Q: What does LAK give for BaAl2TiO6 (I-42m) (remark: doubtful: it includes the strain energy of another functional's geometry)?
A: The ΔHf is -2.97 eV atom⁻¹.

Task: estimate the DFT-PBEsol result for indium bismuthide (P4/nmm) (+0.8% biaxial strain in the (110) plane) (remark: doubtful: it relaxed to a cell whose proportions differ from the given one's by over 8%).
Answer: average volume per atom 29.6 A^3/atom
Experiment gives unstrained InBi (P4/nmm) a volume of 29.88 Å³/atom (diffraction).

Task: estimate the OFR2 result for Pd6Cu2B (Fm-3m) (+2% biaxial strain in the (001) plane).
Answer: average DOS within approximately ±0.2 eV of the Fermi level 0.557 states/eV per atom

Q: What does MS1 give for CoAl2SO8 (Cmmm)?
A: The maximum local spin moment is 0.734 μ_B.

Q: What does TPSS give for Hf3Zr2MnGaSb2 (Amm2) (spins ferromagnetic) (remark: doubtful: it includes the strain energy of another functional's geometry)?
A: The ΔHf is -0.41 eV atom⁻¹.

Q: What does r2SCAN-L give for Y4AsP2Sb (Cmmm)?
A: The average DOS within approximately ±0.4 eV of the Fermi level is 0.102 states/eV per atom.

Q: What does hybrid DFT (HSE06) give for Mg3WN4 (I-42m)?
A: The calculated band gap is 4.12 eV.

Task: estimate the PET-OMat-S (machine-learned potential) result for FeCo2Rh (C2/m).
Answer: bulk modulus 102 GPa